Calculated properties

DFT (PBE) gives Fe5Ge2Si [#55] an energy of formation of -0.12 eV/atom.
PBE0 gives Ga2TeSe [P-3m1] (+0.75% uniaxial strain along [1-100]) a theoretical band gap of 1.75 eV. As measured, GaTe0.5Se0.5 (alloy, monoclinic, C2/m) has a band gap of 1.8 eV (nanostructure, photoluminescence).
PET-OMat-S (machine-learned potential) gives Ti2TaAlRu4 [#123] a volume of 14.7 Å³/atom.
r2SCAN+D3(BJ) predicts that a sheet of Sb2STe2 (-0.75% biaxial strain in its plane) has a theoretical band gap of 0.99 eV.
revPBE predicts that Ru4GeSi3 [R3] has a theoretical smallest direct gap of 0.275 eV.
PET-OMAD-S (machine-learned potential) gives Li2Ba2Cd3Sn3 [#8] (under biaxial strain of -0.75% in the (100) plane) an energy relative to the unstrained cell of 0.368 meV/atom and a mean in-plane stress, positive in tension of -0.317 GPa.
PET-OMat-S (machine-learned potential) gives CdHgC2S6 [R-3] a lowest optical phonon at the zone centre (negative if imaginary) of -71.73 cm⁻¹.
PBE0@PBE predicts that Al4Se3S [P3m1] (+3% biaxial strain in the (0001) plane, other dimensions held) has a theoretical smallest direct gap of 3.114 eV.
DFT (PBEsol) predicts that Pb2SnTiO6 [P21/c] has a density of 8.842 g/cm³, a mean distance to the nearest neighbour of 2.104 Å, a lattice constant a of 8.044 Å, a lattice constant b of 5.632 Å, a lattice constant c of 5.613 Å and a β of the conventional cell of 90.31 °.
WC predicts that BaSrSi4 [#10] has a density of states within about 0.2 eV of the Fermi level of 0.256 states/eV per atom.
DFT (PBE) predicts that spinel ZnNi2O4 (ferromagnetic order) has a lattice constant a of 8.281 Å, a density of 5.772 g/cm³ and a mean distance to the nearest neighbour of 1.968 Å.
DFT-LDA gives MoTeSe [#156] (remark: doubtful) a density of states within about 0.2 eV of the Fermi level of 0.331 states/eV per atom.
HSE06 hybrid DFT gives YSi2NbO8 [#119] a theoretical band gap of 4.15 eV.
optB88-vdW predicts that Sr2AgAuSb2 [P-6m2] (remark: doubtful) has a density of states within about 0.2 eV of the Fermi level of 0.032 states/eV per atom.
DFT-LDA predicts that PbSi5C5Sn [P3m1] (at 2 GPa) has a volume of 12.9 Å³/atom.
DFT (PBEsol) gives HZO [#7] (under biaxial strain of +2% in the (100) plane, other dimensions fixed) a mean electron mass of 1.37 m_e.